DFT results

LiSbNF in R3m, No. 160 was studied in PBE0@PBE, where its calculated direct band gap equals 3.943 eV.
Within HSE06, ordered W0.5Mo0.5S2 in P-3m1, No. 164 is found to have a calculated direct band gap of 2.057 eV. In the lab, W0.5Mo0.5S2 (alloy, 2H, P63/mmc) shows a smallest direct gap of 1.94 eV (80 K, reflectance spectroscopy).
Within HSE06, a free-standing 2D crystal of ZrSnS4 (-1% uniaxial strain in its plane, at right angles to a shortest lattice vector) is found to have a calculated direct band gap of 1.788 eV.
Within PBEsol, wurtzite beryllium monoxide (+3.6% biaxial strain in the (0001) plane) is found to have a calculated direct band gap of 6.604 eV. Experiment gives unstrained BeO (P63mc) a band gap of 10.6 eV.